Computed values

## Hf2Co3NiSi4 (hafnium cobalt nickel silicide) (space group C222)
PBEsol+SOC results
density of states within about 0.2 eV of the Fermi energy: 0.610 states/eV per atom

## SrTiF6 (space group R-3m), on the lattice of SrCrF6
hybrid DFT (HSE06) results
calculated energy band gap: 6.61 eV

## Mn-Au compound Mn2Au3 (space group I4/mmm)
rSCAN results
density of states within about 0.2 eV of the Fermi energy: 0.360 states/eV per atom
spin polarization around the Fermi energy: -20.95 %
maximum local spin moment: 4.143 Bohr magnetons

## SnTaMoS6 (tin tantalum molybdenum sulfide) (space group P3m1), at 3 gigapascals
rev-vdW-DF2 results
mean atomic volume: 18.6 Å³/atom

## Sc6BC (space group P2/m), +0.8% biaxial strain in the (001) plane
DFT (r2SCAN) results
mean atomic volume: 20.9 Å³/atom

## GeH3Cl (space group Cmc21), at 2 gigapascals
r²SCAN+D3(BJ) results
mean atomic volume: 13.7 Å³/atom

## Co-Ni-Ta-V compound Co6NiTa2V2 (space group P3m1), -4.5% equibiaxial strain in (0001)
HSEsol results
density of states within about 0.4 eV of the Fermi energy: 0.377 states/eV per atom

## VPt4SSe9 (space group P3m1)
rev-vdW-DF2 results
density of states within about 0.4 eV of the Fermi energy: 0.377 states/eV per atom
spin polarization around the Fermi energy: 46.10 %
maximum local spin moment: 1.551 Bohr magnetons

## Sc3CoSn3Ge2 (scandium cobalt tin germanide) (space group P-62m)
DFT (r2SCAN) results
mean atomic volume: 19.7 Å³/atom

## C10H2Cl2O2S2 (space group P21/c), at 4 gigapascals
PET-OMat-S+D3(BJ) (machine-learned potential) results
remark: without LO-TO splitting
highest-frequency Γ mode without LO–TO splitting: 3225 cm-1

## AgAu3In4O8 (silver gold indium oxide) (space group R-3m)
MACE-MPA-0 (machine-learned potential) results
mean atomic volume: 15.6 Å³/atom

## LiCoC2O6 (space group R-3)
rMS-RPBEl results
remark: doubtful: it includes the strain energy of another functional's geometry
ΔHf: -1.31 eV/atom

## Gd3S2F4 (space group I4/mmm), +1.5% uniaxial strain along [001]
hybrid DFT (HSE06) results
calculated energy band gap: 0.00 eV

## Mo-Co compound Mo6Co (space group R-3m), at 1.5 gigapascals
hybrid DFT (HSE06) results
magnetization M: 0.39 μB per atom

## C4O2S4 (space group P21/c), at 0.5 gigapascals
r²SCAN+D3(BJ) results
mean atomic volume: 16.0 Å³/atom
measured: C4O2S4 (P21/c) at ambient pressure: volume 17.27 Å³/atom (293 K, diffraction)

## Co2AgAl (space group P4/mmm)
MACE-MPA-0 (machine-learned potential) results
remark: without LO-TO splitting
highest-frequency Γ mode without LO–TO splitting: 275 cm-1

## NaLi2IrH6 (sodium lithium iridium hydride) (space group P-3m1)
SevenNet-0 (machine-learned potential) results
G_Hill: 7.70 GPa
isotropic Young's modulus in the Voigt–Reuss–Hill (VRH) scheme: 19.42 GPa
C11: 37.93 GPa
C12: 11.25 GPa
C13: -1.21 GPa
C33: 31.47 GPa

## InBi4Se7 (indium bismuth selenide) (space group P-3m1), +2% equibiaxial strain in (0001)
GFN1-xTB (tight binding) results
mean atomic volume: 25.7 Å³/atom

## NaSeO4 (space group P-1)
r²SCAN+rVV10 results
remark: doubtful
hole effective mass (harmonic mean over directions): 8.318 m₀

## V-Rh-Au compound VRhAu (space group I4mm)
MACE-MPA-0 (machine-learned potential) results
remark: without LO-TO splitting
highest-frequency Γ mode without LO–TO splitting: 201 cm-1

## Sb4S3Se2Te (space group P3m1)
GW (G₀W₀@HSE06) results
calculated direct band gap: 0.833 eV

## Ba3Ti2O7 (space group Imm2), -3% biaxial strain in the (010) plane, other dimensions held
DFT (LDA) results
calculated energy band gap: 1.96 eV

## FePt5 (space group C2/m)
MS-PBEl results
density of states within about 0.2 eV of the Fermi energy: 0.947 states/eV per atom
spin polarization around the Fermi energy: -4.25 %
maximum local spin moment: 3.356 Bohr magnetons

## Pt-Ag-Sn compound Pt4Ag3Sn (space group I4/mmm), under biaxial strain of +2.4% in the (110) plane, other dimensions fixed
PET-OMAD-S (machine-learned potential) results
strain energy: 20.41 meV atom⁻¹
average in-plane normal stress (+ tensile, − compressive): 7.986 GPa

## Fe-Pt-Ni compound Fe3Pt2Ni3 (space group P-4m2)
DFT (PBEsol) results
density of states within about 0.2 eV of the Fermi energy: 0.981 states/eV per atom
spin polarization around the Fermi energy: -53.23 %
maximum local spin moment: 2.796 Bohr magnetons

## Sc4PSeS2 (space group P2/m)
MS1 results
remark: doubtful: it includes the strain energy of another functional's geometry
ΔHf: -1.81 eV/atom

## Cs2LiCrH6 (cesium lithium chromium hydride) (space group P-3m1), same cell size and shape as Rb2LiCrH6
hybrid DFT (HSE06) results
maximum local spin moment: 2.984 Bohr magnetons

## Ru-Ni-Al compound RuNi4Al5 (space group P3m1), at 2 gigapascals
SOGGA results
density of states within about 0.2 eV of the Fermi energy: 0.666 states/eV per atom

## BaAl2SnO6 (barium aluminum tin oxide) (space group P4/mmm), at 8 gigapascals
DFT (r2SCAN) results
lattice parameter a: 3.750 angstrom
c: 7.287 angstrom
calculated density: 6.578 g cm⁻³
nearest-neighbor distance averaged over all atoms: 1.981 angstrom
shortest O–X distance (X in the first shell): 1.765 angstrom
largest O–ligand distance in the first coordination shell: 1.884 angstrom

## MnSe (space group P63/mmc), spins up-up-down-down
DFT (PBEsol) results
nearest-neighbor distance averaged over all atoms: 2.589 angstrom

## C15 UAl2, uniaxial strain ε = +2.4% along [001]
PET-OMat-S (machine-learned potential) results
remark: without LO-TO splitting
highest-frequency Γ mode without LO–TO splitting: 413 cm-1

## Hf-Os-Co compound Hf5Os4Co (space group P4/mmm)
DFT (r2SCAN) results
mean atomic volume: 16.7 Å³/atom